DFT results

Q: What does r²SCAN give for LaHfNO₂ (I2₁2₁2₁)?
A: The V/N is 14 Å³/atom.

Task: estimate the MACE-MPA-0 (machine-learned potential) result for Sc (Im3̄m).
Answer: V/N 25 Å³/atom
Experiment gives Sc (P63/mmc) a volume of 24.97 Å³/atom (diffraction).

Q: What does PET-MAD-S 1.6 (machine-learned potential) give for RuSe2 (P42/mnm)?
A: The V/N is 20 Å³/atom.
As measured, RuSe2 (Pa-3) has a volume of 17.41 Å³/atom (diffraction).

Task: estimate the PBEsol result for BaPb2As2O8 (P1) (-1% biaxial strain in the (010) plane).
Answer: longest center-to-vertex distance in the Pb coordination polyhedron 2.958 Å and strain along the (010) plane normal 1.241 %

Task: estimate the vdW-DF-cx result for HgZn₂Se₃ (Immm) (at p = 7.5 GPa).
Answer: density of states within about 0.2 eV of the Fermi energy 0.352 states/eV per atom

Task: estimate the PBE+D3(BJ) result for ordered W₀.₅Mo₀.₅Se₂ (P6̄m2).
Answer: lowest zone-center optical phonon frequency (negative if imaginary) 28.77 cm^-1

Task: estimate the PBE result for Nb2V2GaC3 (P63/mmc).
Answer: V/N 12 Å³/atom

Q: What does PBEsol give for In₃O₄ (Fd3̄m) (remark: doubtful: it includes the strain energy of another functional's geometry)?
A: The E_form is -1.5 eV/atom.

Q: What does PBEsol give for NaLiNb2O6 (R3) (at 3 GPa)?
A: The lowest zone-center optical phonon frequency (negative if imaginary) is 129.5 cm^-1, the orientationally averaged electronic relative permittivity ε_r,∞ is 5.449, the static refractive index n(0) averaged over directions is 2.334 and the birefringence n_∥ − n_⊥ relative to the optic axis is -0.044.

Task: estimate the PBEsol result for BaSrTi₂O₆ (R3m) (-2% equibiaxial strain in (0001)).
Answer: length of lattice vector a 5.462 Å, unit-cell edge length c 13.82 Å, D_calc 5.814 g/cm3, average nearest-neighbor distance ⟨d_NN⟩ 2.072 Å and strain along the (0001) plane normal 1.013 %

Task: estimate the CHGNet 0.3.0 (machine-learned potential) result for L12 Pt₃Zn (Pm3̄m).
Answer: polycrystalline longitudinal sound velocity 3.730 km s⁻¹, aggregate shear-wave velocity V_S 1.272 km s⁻¹ and θ_D from elastic constants 173.8 K

Task: estimate the PBEsol result for LaAl₂BiO₆ (R32).
Answer: calculated energy gap 2.7 eV

Task: estimate the PET-OMat-S (machine-learned potential) result for ZrN (P6₃/mmc).
Answer: Hill-averaged shear modulus G_H 138.9 GPa, Hill-averaged Young's modulus 346.9 GPa, elastic modulus C11 439.8 GPa, elastic modulus C12 135.6 GPa, elastic modulus C13 113.7 GPa and elastic modulus C33 468.1 GPa
Experimentally, ZrN (NaCl type, Fm-3m) has a shear modulus of 159 GPa. Experimentally, ZrN (fcc, Fm-3m) has a Young's modulus of 510 GPa.

Q: What does r²SCAN give for InNbCS (R3m)?
A: The E_form is -0.3 eV/atom.

Task: estimate the LAK result for EuO (Fm3̄m) ([111] axis strained uniaxially by -0.5%).
Answer: net spin moment 3.5 μB/atom
When unstrained EuO (Fm-3m) is measured, the saturation moment per atom is 3.45 μB.

Q: What does r2SCAN+rVV10 give for MnCo3 (P4/mmm)?
A: The net spin moment is 2.2 μB/atom.
In the lab, Co0.75Mn0.25 (alloy, Fm-3m) shows a saturation moment per atom of 0.5 μB (magnetisation).

Task: estimate the SCAN result for Sn3P4 (P63/m) (remark: doubtful: it includes the strain energy of another functional's geometry).
Answer: E_form 0.3 eV/atom

Q: What does r²SCAN give for Ge3P4 (P63/m) (remark: without LO-TO splitting)?
A: The maximum zone-center phonon frequency (no LO-TO splitting) is 412 cm^-1.

Task: estimate the PBE+D3(BJ) result for SnBi2Sb2Te7 (P-3m1) (remark: without LO-TO splitting).
Answer: maximum zone-center phonon frequency (no LO-TO splitting) 164 cm^-1

Task: estimate the PBEsol result for MgInGaSnN₄ (Pm).
Answer: length of lattice vector a 5.464 Å, cell length b 3.364 Å, unit-cell edge length c 5.925 Å, D_calc 5.848 g/cm3, average nearest-neighbor distance ⟨d_NN⟩ 2.020 Å and angle between the a and c axes of the conventional cell 90.17 °

Q: What does PW91 give for LiLaBi₂ (P4/nmm) (remark: doubtful)?
A: The density of states within about 0.2 eV of the Fermi energy is 0.264 states/eV per atom.

Q: What does revPBE give for Ti (Im3̄m)?
A: The V/N is 18 Å³/atom.
Measurements on it find a volume of 17.68 Å³/atom (298 K, diffraction).

Task: estimate the PET-MAD-S 1.6+D3(BJ) (machine-learned potential) result for InTeCl (P63mc).
Answer: E_form -0.8 eV/atom

Task: estimate the PBEsol result for Cd3In2O6 (R3m).
Answer: V/N 15 Å³/atom